compound & space group & theory & average volume per atom [A^3/atom] & experiment \\
\hline
CoNi5 & R32 & r2SCAN & 10.5 & - \\
orthorhombic neodymium thorium osmium silicide (NdThOs₃Si₃) & Pmmn, #59 & r2SCAN & 18.7 & - \\
hexagonal dysprosium ruthenium boride (DyRu₃B₂) & P6/mmm, #191 & PBE & 13.2 & volume = 13.08 Å³/atom (diffraction) \\
Ca2Mn5O8 & I4/mmm & r²SCAN+U & 12.1 & - \\
FeZrSbO6 & P312 & r²SCAN+U & 11.6 & - \\
rhombohedral barium strontium molybdenum oxide (Ba₂SrMoO₆) & R3̄, #148 & HSE06 & 15.7 & - \\
tetragonal radium silver mercury sulfide (RaAg₂Hg₂S₄) & I4/mcm, #140 & r²SCAN+rVV10 & 28.8 & - \\
rhombohedral calcium magnesium rhodium boride (Ca₃MgRh₆B₂) & R3̄m, #166 & r2SCAN & 16.0 & - \\
trigonal LaSbSiO₆ & P3̄1c, #163 & r2SCAN & 12.6 & - \\
monoclinic potassium hafnium telluride (K₂HfTe₃) & C2/m, #12 & PBE & 36.0 & - \\
Hg3Se2Cl2 & I213 & HSE06+D3 & 26.2 & volume = 26.56 Å³/atom (diffraction) \\
half-Heusler CoHfAs & - & r2SCAN & 16.0 & - \\
cubic PtSrXe₂F₆ & Fm3̄m, #225 & r2SCAN & 19.0 & - \\
BaNi2AsP & P4/nmm & r2SCAN & 19.2 & - \\
SnTe & R3m & r2SCAN & 32.9 & SnTe (Fm-3m): volume = 31.45 Å³/atom (diffraction) \\
tetragonal beryllium indium telluride (BeIn₂Te₄) & I4̄, #82 & rev-vdW-DF2 & 31.8 & - \\